| Formula | Symmetry | Case | experimental value | Functional | Remark | Result |
|---|---|---|---|---|---|---|
| scotlandite (lead sulfite) | - | (010) surface, 10.6 Å film | - | SCAN | - | electron affinity χ 3.06 eV |
| C$_{2}$N$_{3}$Ti$_{5}$ | C2/m, no. 12 | - | - | r2SCAN meta-GGA | - | mean density of states in a window of roughly ±0.4 eV centred on E$_{F}$ 0.316 states/eV per atom |
| Fe3Al | Fm-3m | - | ordered moment 1.46 μB (for Fe, Fe II site, average) | r2SCAN meta-GGA | - | mean density of states in a window of roughly ±0.2 eV centred on E$_{F}$ 0.946 states/eV per atom; ⟨v$_{F}$⟩ 3.050 10⁵ m/s; spin polarization near the Fermi level -64.37 %; largest on-site spin moment 2.578 μ_B |
| In3P2As | I-4m2 | - | - | PET-OMat-S (machine-learned potential) | - | lowest zone-center optical phonon frequency (negative if imaginary) 55.50 cm⁻¹ |
| Ni4GeSi | Pmn21 | (010) surface, 15.0 Å film | - | PET-OMat-S (machine-learned potential) | - | surface energy per unit area 1.85 J m-2 |
| GaIn$_{3}$P$_{4}$(010) | Cm, no. 8 | 6.1 Å film | - | GGA-PBEsol | - | surface energy per unit area 0.67 J m-2 |
| gallium nitride | - | film, in (10$\bar{1}$0) orientation,, about 14 Å thick | - | PBE+D3 | - | electron affinity χ 3.85 eV |
| GeO$_{8}$SiSn$_{2}$ | I$\bar{4}$, no. 82 | neutral O-site vacancy (next to 1 Ge), 24-atom cell, from the pure elements | - | MACE-MPA-0+D3(BJ) (machine-learned potential) | - | formation energy E$_{f}$ 3.82 eV |
| CNbTa | C2/m, no. 12 | P-for-C substitution, under +1.5% of biaxial strain in the (11-20) plane, 1 in 8 | - | GGA-PBEsol | doubtful: it includes the strain energy of another functional's geometry | substitutional energy 1.16 eV |
| beta-tin nitride(0001) | - | 6.9 Å film | - | GGA-PBE | - | electron affinity χ 5.55 eV |
| Al$_{2}$AsSb(11$\bar{2}$0) | R3m, no. 160 | 8.5 Å film | - | HSE06 hybrid DFT | - | computed band gap 1.54 eV |
| MoS$_{4}$Ti | P$\bar{6}$m2, no. 187 | As-for-S substitution (next to 3 Ti), 1 in 16 | - | PBE+D3(BJ) | - | mean density of states in a window of roughly ±0.4 eV centred on E$_{F}$ 0.325 states/eV per atom |
| BaO$_{9}$Sr$_{2}$Ti$_{3}$ | P$\bar{3}$m1, no. 164 | - | - | SevenNet-0 (machine-learned potential) | - | G$_{H}$ 98.15 GPa; VRH Young's modulus 245.4 GPa; highest zone-center phonon frequency of the computed cell 756.0 cm⁻¹; ν$_{VRH}$ 0.250; longitudinal sound speed in the polycrystalline material 7.465 km s⁻¹; S-wave velocity of the polycrystalline material 4.308 km s⁻¹ |
| titanium dioxide(001) | Pnma, no. 62 | 18.1 Å film | bulk TiO2 (anatase, I41/amd): smallest direct gap 3.98 eV (experiment quoted from earlier work) | WC | - | computed minimum vertical band gap 2.610 eV |
| S$_{6}$Ta$_{2}$W | - | 2D sheet | - | r2SCAN meta-GGA | - | work function Φ 6.05 eV |
| As$_{2}$Si$_{4}$V$_{3}$(001) | C222, no. 21 | 12.9 Å film | - | DFT-LDA | - | work function Φ 4.70 eV |
| PtSSe$_{5}$Sn$_{2}$ | Cm, no. 8 | 2D sheet, 1 layer | - | rev-vdW-DF2 | doubtful | IP 5.88 eV |
| GaInSe$_{2}$ | R3m, no. 160 | 2D sheet, 3 layers | - | DFT-LDA | - | computed minimum vertical band gap 0.712 eV |
| InAlGa2P4 | Cm | - | - | WC | - | effective mass of electrons 0.22 m0 |
| KCaCO3F | P-6m2 | (11-20) surface, 5.2 Å film | - | r²SCAN+D3(BJ)-ATM | - | computed band gap 4.71 eV |
| magnesium fluoride | Pa$\bar{3}$, no. 205 | Cu-for-Mg substitution, 25% Cu | - | HSE06 hybrid DFT | - | computed HOMO-LUMO gap 4.809 eV; total magnetization of the cell 1 μ_B; largest on-site spin moment 0.844 μ_B |
| Hg$_{2}$K(110) | Imma, no. 74 | 10.8 Å film | - | r2SCAN meta-GGA | - | surface energy per unit area 0.31 J m-2 |
| CdHgTe$_{2}$(11$\bar{2}$0) | P3m1, no. 156 | 9.2 Å film | - | r2SCAN meta-GGA | - | electron affinity χ 3.99 eV |
| NiPtSi$_{2}$(100) | Pmn2$_{1}$, no. 31 | 7.0 Å film | - | revPBE | - | mean density of states in a window of roughly ±0.2 eV centred on E$_{F}$ 0.425 states/eV per atom |